Simulation summary

compound	symmetry	case	theory	remark	result	experiment
tetragonal Ge₂O₇Sr₃	No. 139	temperature: 300	Boltzmann equation in r2SCAN	-	orientationally averaged κ_lat at room temperature from r2SCAN 7.79 W/(m·K); lowest directional κ_L at room temperature (r2SCAN, phonon BTE) 5.17 W/(m·K); ratio of largest to smallest principal lattice thermal conductivity at room temperature from the phonon Boltzmann equation at the r²SCAN level 1.76; mean phonon Γ/ω at room temperature (r2SCAN BTE) 2.50 %; wave-like tunneling fraction of the lattice thermal conductivity at room temperature from the Boltzmann transport equation with r2SCAN 6.95 %	-
La2ZrO5	Pnma	temperature: 300	Boltzmann equation in r2SCAN	-	orientationally averaged κ_lat at room temperature from r2SCAN 4.84 W/(m·K); lowest directional κ_L at room temperature (r2SCAN, phonon BTE) 3.60 W/(m·K); ratio of largest to smallest principal lattice thermal conductivity at room temperature from the phonon Boltzmann equation at the r²SCAN level 2.03; mean phonon Γ/ω at room temperature (r2SCAN BTE) 2.42 %; wave-like tunneling fraction of the lattice thermal conductivity at room temperature from the Boltzmann transport equation with r2SCAN 9.41 %	-
tetragonal Al₄GaSb₅	No. 82	temperature: 300	Boltzmann equation in r2SCAN	-	orientationally averaged κ_lat at room temperature from r2SCAN 40.0 W/(m·K); lowest directional κ_L at room temperature (r2SCAN, phonon BTE) 39.23 W/(m·K); ratio of largest to smallest principal lattice thermal conductivity at room temperature from the phonon Boltzmann equation at the r²SCAN level 1.03; mean phonon Γ/ω at room temperature (r2SCAN BTE) 0.34 %; wave-like tunneling fraction of the lattice thermal conductivity at room temperature from the Boltzmann transport equation with r2SCAN 0.21 %	-
C-type Lu₂O₇Si₂	-	temperature: 300	Boltzmann equation in r2SCAN	-	orientationally averaged κ_lat at room temperature from r2SCAN 9.24 W/(m·K); lowest directional κ_L at room temperature (r2SCAN, phonon BTE) 7.26 W/(m·K); ratio of largest to smallest principal lattice thermal conductivity at room temperature from the phonon Boltzmann equation at the r²SCAN level 1.56; mean phonon Γ/ω at room temperature (r2SCAN BTE) 1.65 %; wave-like tunneling fraction of the lattice thermal conductivity at room temperature from the Boltzmann transport equation with r2SCAN 2.43 %	thermal conductivity 8.7 W/(m K) (polycrystal, 295 K, steady-state thermoreflectance)
chalcopyrite AlCuTe₂	-	temperature: 300	Boltzmann equation in r2SCAN	-	orientationally averaged κ_lat at room temperature from r2SCAN 9.84 W/(m·K); lowest directional κ_L at room temperature (r2SCAN, phonon BTE) 9.74 W/(m·K); ratio of largest to smallest principal lattice thermal conductivity at room temperature from the phonon Boltzmann equation at the r²SCAN level 1.02; mean fractional phonon linewidth ⟨Γ/ω⟩ at room temperature from r²SCAN 1.1 %; wave-like tunneling fraction of the lattice thermal conductivity at room temperature from the Boltzmann transport equation with r2SCAN 1.00 %	thermal conductivity 0.032 W/(cm K) (chalcopyrite)
tetragonal AlCu₂InS₄	No. 121	temperature: 300	Boltzmann equation in r2SCAN	-	orientationally averaged κ_lat at room temperature from r2SCAN 6.83 W/(m·K); lowest directional κ_L at room temperature (r2SCAN, phonon BTE) 6.09 W/(m·K); ratio of largest to smallest principal lattice thermal conductivity at room temperature from the phonon Boltzmann equation at the r²SCAN level 1.18; mean fractional phonon linewidth ⟨Γ/ω⟩ at room temperature from r²SCAN 2.9 %; wave-like tunneling fraction of the lattice thermal conductivity at room temperature from the Boltzmann transport equation with r2SCAN 1.68 %	-
Mg2Ge3O8	P63mc	temperature: 300	Boltzmann equation in r2SCAN	-	orientationally averaged κ_lat at room temperature from r2SCAN 13.49 W/(m·K); lowest directional κ_L at room temperature (r2SCAN, phonon BTE) 9.42 W/(m·K); ratio of largest to smallest principal lattice thermal conductivity at room temperature from the phonon Boltzmann equation at the r²SCAN level 1.65; mean fractional phonon linewidth ⟨Γ/ω⟩ at room temperature from r²SCAN 1.3 %; wave-like tunneling fraction of the lattice thermal conductivity at room temperature from the Boltzmann transport equation with r2SCAN 4.05 %	-
ZnSiAsP	Cc	temperature: 300	Boltzmann equation in r2SCAN	-	orientationally averaged κ_lat at room temperature from r2SCAN 22.49 W/(m·K); lowest directional κ_L at room temperature (r2SCAN, phonon BTE) 20.77 W/(m·K); ratio of largest to smallest principal lattice thermal conductivity at room temperature from the phonon Boltzmann equation at the r²SCAN level 1.20; mean phonon Γ/ω at room temperature (r2SCAN BTE) 0.70 %; wave-like tunneling fraction of the lattice thermal conductivity at room temperature from the Boltzmann transport equation with r2SCAN 0.29 %	-
Ag2MgGeO4	Pc	temperature: 300	Boltzmann equation in r2SCAN	-	orientationally averaged κ_lat at room temperature from r2SCAN 0.78 W/(m·K); lowest directional κ_L at room temperature (r2SCAN, phonon BTE) 0.65 W/(m·K); ratio of largest to smallest principal lattice thermal conductivity at room temperature from the phonon Boltzmann equation at the r²SCAN level 1.36; mean phonon Γ/ω at room temperature (r2SCAN BTE) 7.30 %; wave-like tunneling fraction of the lattice thermal conductivity at room temperature from the Boltzmann transport equation with r2SCAN 47.00 %	-
orthorhombic Al₂GaN₃	No. 36	temperature: 300	Boltzmann equation in r2SCAN	-	orientationally averaged κ_lat at room temperature from r2SCAN 109.8 W/(m·K); lowest directional κ_L at room temperature (r2SCAN, phonon BTE) 106.16 W/(m·K); ratio of largest to smallest principal lattice thermal conductivity at room temperature from the phonon Boltzmann equation at the r²SCAN level 1.07; mean phonon Γ/ω at room temperature (r2SCAN BTE) 0.28 %; wave-like tunneling fraction of the lattice thermal conductivity at room temperature from the Boltzmann transport equation with r2SCAN 0.18 %	-
monoclinic MgO₅Ti₂	No. 15	temperature: 300	Boltzmann equation in r2SCAN	-	orientationally averaged κ_lat at room temperature from r2SCAN 7.18 W/(m·K); lowest directional κ_L at room temperature (r2SCAN, phonon BTE) 6.77 W/(m·K); ratio of largest to smallest principal lattice thermal conductivity at room temperature from the phonon Boltzmann equation at the r²SCAN level 1.18; mean phonon Γ/ω at room temperature (r2SCAN BTE) 2.46 %; wave-like tunneling fraction of the lattice thermal conductivity at room temperature from the Boltzmann transport equation with r2SCAN 10.85 %	-
AuInSe2	R-3m	temperature: 300	Boltzmann equation in r2SCAN	-	orientationally averaged κ_lat at room temperature from r2SCAN 3.98 W/(m·K); lowest directional κ_L at room temperature (r2SCAN, phonon BTE) 2.92 W/(m·K); ratio of largest to smallest principal lattice thermal conductivity at room temperature from the phonon Boltzmann equation at the r²SCAN level 2.09; mean phonon Γ/ω at room temperature (r2SCAN BTE) 3.08 %; wave-like tunneling fraction of the lattice thermal conductivity at room temperature from the Boltzmann transport equation with r2SCAN 2.82 %	-
BaMg2O3	C2/m	temperature: 300	Boltzmann equation in r2SCAN	-	orientationally averaged κ_lat at room temperature from r2SCAN 5.24 W/(m·K); lowest directional κ_L at room temperature (r2SCAN, phonon BTE) 3.63 W/(m·K); ratio of largest to smallest principal lattice thermal conductivity at room temperature from the phonon Boltzmann equation at the r²SCAN level 1.97; mean phonon Γ/ω at room temperature (r2SCAN BTE) 2.35 %; wave-like tunneling fraction of the lattice thermal conductivity at room temperature from the Boltzmann transport equation with r2SCAN 7.94 %	-
tetragonal GeS₄Zn₂	No. 82	temperature: 300	Boltzmann equation in r2SCAN	-	orientationally averaged κ_lat at room temperature from r2SCAN 11.11 W/(m·K); lowest directional κ_L at room temperature (r2SCAN, phonon BTE) 10.23 W/(m·K); ratio of largest to smallest principal lattice thermal conductivity at room temperature from the phonon Boltzmann equation at the r²SCAN level 1.13; mean phonon Γ/ω at room temperature (r2SCAN BTE) 0.95 %; wave-like tunneling fraction of the lattice thermal conductivity at room temperature from the Boltzmann transport equation with r2SCAN 0.65 %	-
monoclinic AgAs₂Ga₃Se₂	No. 5	temperature: 300	Boltzmann equation in r2SCAN	-	orientationally averaged κ_lat at room temperature from r2SCAN 4.54 W/(m·K); lowest directional κ_L at room temperature (r2SCAN, phonon BTE) 4.02 W/(m·K); ratio of largest to smallest principal lattice thermal conductivity at room temperature from the phonon Boltzmann equation at the r²SCAN level 1.28; mean phonon Γ/ω at room temperature (r2SCAN BTE) 1.50 %; wave-like tunneling fraction of the lattice thermal conductivity at room temperature from the Boltzmann transport equation with r2SCAN 2.00 %	-
rock-salt CaTe	Fm-3m	temperature: 300	Boltzmann equation in r2SCAN	-	orientationally averaged κ_lat at room temperature from r2SCAN 10.03 W/(m·K); lowest directional κ_L at room temperature (r2SCAN, phonon BTE) 10.03 W/(m·K); ratio of largest to smallest principal lattice thermal conductivity at room temperature from the phonon Boltzmann equation at the r²SCAN level 1.00; mean fractional phonon linewidth ⟨Γ/ω⟩ at room temperature from r²SCAN 1.4 %; wave-like tunneling fraction of the lattice thermal conductivity at room temperature from the Boltzmann transport equation with r2SCAN 0.51 %	-
orthorhombic Al₂SiTe	No. 33	temperature: 300	Boltzmann equation in r2SCAN	-	orientationally averaged κ_lat at room temperature from r2SCAN 11.71 W/(m·K); lowest directional κ_L at room temperature (r2SCAN, phonon BTE) 11.26 W/(m·K); ratio of largest to smallest principal lattice thermal conductivity at room temperature from the phonon Boltzmann equation at the r²SCAN level 1.11; mean phonon Γ/ω at room temperature (r2SCAN BTE) 0.74 %; wave-like tunneling fraction of the lattice thermal conductivity at room temperature from the Boltzmann transport equation with r2SCAN 0.75 %	-
InSb	-	temperature: 300	Boltzmann equation in r2SCAN	without scattering by electrons	orientationally averaged κ_lat at room temperature from r2SCAN 16.0 W/(m·K); lowest directional κ_L at room temperature (r2SCAN, phonon BTE) 16.03 W/(m·K); ratio of largest to smallest principal lattice thermal conductivity at room temperature from the phonon Boltzmann equation at the r²SCAN level 1.00	thermal conductivity 0.18 W/(cm K) (300 K)
orthorhombic B₂Ca₃O₆	No. 58	temperature: 300	Boltzmann equation in r2SCAN	-	orientationally averaged κ_lat at room temperature from r2SCAN 7 W/(m·K); lowest directional κ_L at room temperature (r2SCAN, phonon BTE) 6.26 W/(m·K); ratio of largest to smallest principal lattice thermal conductivity at room temperature from the phonon Boltzmann equation at the r²SCAN level 1.26; mean phonon Γ/ω at room temperature (r2SCAN BTE) 1.30 %; wave-like tunneling fraction of the lattice thermal conductivity at room temperature from the Boltzmann transport equation with r2SCAN 5.00 %	-
trigonal As₂MgZn₂	No. 164	temperature: 300	Boltzmann equation in r2SCAN	-	orientationally averaged κ_lat at room temperature from r2SCAN 2.47 W/(m·K); lowest directional κ_L at room temperature (r2SCAN, phonon BTE) 1.79 W/(m·K); ratio of largest to smallest principal lattice thermal conductivity at room temperature from the phonon Boltzmann equation at the r²SCAN level 1.57; mean phonon Γ/ω at room temperature (r2SCAN BTE) 5.74 %; wave-like tunneling fraction of the lattice thermal conductivity at room temperature from the Boltzmann transport equation with r2SCAN 11.34 %	-
ScGaO3	C2/m	temperature: 300	Boltzmann equation in r2SCAN	-	orientationally averaged κ_lat at room temperature from r2SCAN 22.5 W/(m·K); lowest directional κ_L at room temperature (r2SCAN, phonon BTE) 16.16 W/(m·K); ratio of largest to smallest principal lattice thermal conductivity at room temperature from the phonon Boltzmann equation at the r²SCAN level 2.03; mean phonon Γ/ω at room temperature (r2SCAN BTE) 0.99 %; wave-like tunneling fraction of the lattice thermal conductivity at room temperature from the Boltzmann transport equation with r2SCAN 1.31 %	-
orthorhombic CuGaMg₂S₄	No. 31	temperature: 300	Boltzmann equation in r2SCAN	-	orientationally averaged κ_lat at room temperature from r2SCAN 5.55 W/(m·K); lowest directional κ_L at room temperature (r2SCAN, phonon BTE) 5.06 W/(m·K); ratio of largest to smallest principal lattice thermal conductivity at room temperature from the phonon Boltzmann equation at the r²SCAN level 1.15; mean phonon Γ/ω at room temperature (r2SCAN BTE) 2.22 %; wave-like tunneling fraction of the lattice thermal conductivity at room temperature from the Boltzmann transport equation with r2SCAN 3.63 %	-
monoclinic Pt₂Se₃	No. 12	temperature: 300	Boltzmann equation in r2SCAN	without scattering by electrons; metallic, and in good metals electrons carry most of the heat; the lattice part leaves out scattering by electrons, so may be too high	orientationally averaged κ_lat at room temperature from r2SCAN 1.18 W/(m·K); lowest directional κ_L at room temperature (r2SCAN, phonon BTE) 0.58 W/(m·K); ratio of largest to smallest principal lattice thermal conductivity at room temperature from the phonon Boltzmann equation at the r²SCAN level 2.92	-
orthorhombic SeTe₂Zn₃	No. 44	temperature: 300	Boltzmann equation in r2SCAN	-	orientationally averaged κ_lat at room temperature from r2SCAN 11.5 W/(m·K); lowest directional κ_L at room temperature (r2SCAN, phonon BTE) 11.17 W/(m·K); ratio of largest to smallest principal lattice thermal conductivity at room temperature from the phonon Boltzmann equation at the r²SCAN level 1.07; mean phonon Γ/ω at room temperature (r2SCAN BTE) 0.93 %; wave-like tunneling fraction of the lattice thermal conductivity at room temperature from the Boltzmann transport equation with r2SCAN 0.82 %	-
GdTa7O19	P-6c2	-	Boltzmann equation in r2SCAN	without scattering by spins	orientationally averaged κ_lat at room temperature from r2SCAN 2.49 W/(m·K)	-
BaZn2O3	Pna21	temperature: 300	Boltzmann equation in r2SCAN	-	orientationally averaged κ_lat at room temperature from r2SCAN 2.12 W/(m·K); lowest directional κ_L at room temperature (r2SCAN, phonon BTE) 1.89 W/(m·K); ratio of largest to smallest principal lattice thermal conductivity at room temperature from the phonon Boltzmann equation at the r²SCAN level 1.35; mean phonon Γ/ω at room temperature (r2SCAN BTE) 2.93 %; wave-like tunneling fraction of the lattice thermal conductivity at room temperature from the Boltzmann transport equation with r2SCAN 15.13 %	-
rhombohedral Ca₃GdTe₄	No. 166	temperature: 300	Boltzmann equation in r2SCAN	without scattering by electrons or spins; metallic, and in good metals electrons carry most of the heat; the lattice part leaves out scattering by electrons, so may be too high	orientationally averaged κ_lat at room temperature from r2SCAN 4.4 W/(m·K); lowest directional κ_L at room temperature (r2SCAN, phonon BTE) 3.88 W/(m·K); ratio of largest to smallest principal lattice thermal conductivity at room temperature from the phonon Boltzmann equation at the r²SCAN level 1.20	-
orthorhombic BeCd₃S₄	No. 31	temperature: 300	Boltzmann equation in r2SCAN	-	orientationally averaged κ_lat at room temperature from r2SCAN 5.56 W/(m·K); lowest directional κ_L at room temperature (r2SCAN, phonon BTE) 4.92 W/(m·K); ratio of largest to smallest principal lattice thermal conductivity at room temperature from the phonon Boltzmann equation at the r²SCAN level 1.22; mean fractional phonon linewidth ⟨Γ/ω⟩ at room temperature from r²SCAN 1.2 %; wave-like tunneling fraction of the lattice thermal conductivity at room temperature from the Boltzmann transport equation with r2SCAN 1.82 %	-
monoclinic Cu₂Se₂SiTe₂Zn	No. 5	temperature: 300	Boltzmann equation in r2SCAN	-	orientationally averaged κ_lat at room temperature from r2SCAN 3.8 W/(m·K); lowest directional κ_L at room temperature (r2SCAN, phonon BTE) 3.32 W/(m·K); ratio of largest to smallest principal lattice thermal conductivity at room temperature from the phonon Boltzmann equation at the r²SCAN level 1.30; mean phonon Γ/ω at room temperature (r2SCAN BTE) 2.81 %; wave-like tunneling fraction of the lattice thermal conductivity at room temperature from the Boltzmann transport equation with r2SCAN 2.94 %	-
trigonal As₂CaZn₂	No. 164	temperature: 300	Boltzmann equation in r2SCAN	-	orientationally averaged κ_lat at room temperature from r2SCAN 4.72 W/(m·K); lowest directional κ_L at room temperature (r2SCAN, phonon BTE) 3.31 W/(m·K); ratio of largest to smallest principal lattice thermal conductivity at room temperature from the phonon Boltzmann equation at the r²SCAN level 1.64; mean phonon Γ/ω at room temperature (r2SCAN BTE) 2.16 %; wave-like tunneling fraction of the lattice thermal conductivity at room temperature from the Boltzmann transport equation with r2SCAN 3.41 %	-
rhombohedral GaGd₃O₆	No. 148	temperature: 300	Boltzmann equation in r2SCAN	without scattering by spins	orientationally averaged κ_lat at room temperature from r2SCAN 6.2 W/(m·K); lowest directional κ_L at room temperature (r2SCAN, phonon BTE) 5.62 W/(m·K); ratio of largest to smallest principal lattice thermal conductivity at room temperature from the phonon Boltzmann equation at the r²SCAN level 1.17	GaGd3O6 (Cmc21): thermal conductivity 3.2 W/(m K) (polycrystal, 98% dense, 295 K, laser flash)
orthorhombic Li₂O₅SiTi	No. 62	temperature: 300	Boltzmann equation in r2SCAN	-	orientationally averaged κ_lat at room temperature from r2SCAN 3.8 W/(m·K); lowest directional κ_L at room temperature (r2SCAN, phonon BTE) 2.93 W/(m·K); ratio of largest to smallest principal lattice thermal conductivity at room temperature from the phonon Boltzmann equation at the r²SCAN level 1.61; mean phonon Γ/ω at room temperature (r2SCAN BTE) 5.74 %; wave-like tunneling fraction of the lattice thermal conductivity at room temperature from the Boltzmann transport equation with r2SCAN 20.49 %	-